Computed values

Crystal & Space group & Functional & Remark & Calculated VBM–CBM gap [eV] & experiment \\
\hline
CaBiO3 & P21/c & hybrid DFT (HSE06) & - & 1.58 & - \\
ordered MgSiAs$_{0.5}$P$_{1.5}$ & C2 & G0W0 with spin-orbit coupling & - & 2.27 & - \\
CuGePS & R3m & hybrid DFT (HSE06) & - & 0.66 & - \\
Ti$_6$C$_2$O & C2/m & DFT (r2SCAN) & - & 0.00 & - \\
double perovskite lanthanum magnesium titanate & - & r2SCAN+U & - & 3.80 & - \\
Mn2Sc2O7 & Fd-3m & hybrid DFT (HSE06) & - & 2.95 & - \\
Ba$_2$HgSe$_3$ & Pnma & hybrid DFT (HSE06) & - & 1.83 & - \\
In$_2$GeTe & I-42d & HSEsol & - & 0.49 & - \\
A15 triniobium aluminide & Pm-3n & DFT (r2SCAN) & - & 0.00 & band gap = 0 eV (a metal, no gap) \\
Mg$_2$Sc$_3$CrS$_8$ & R-3m & hybrid DFT (HSE06) & - & 2.60 & - \\
ErTl & Pm-3m & DFT (r2SCAN) & 4f levels left out & 0.00 & - \\
molybdenum pentoxide & I-4 & hybrid DFT (HSE06) & - & 0.00 & - \\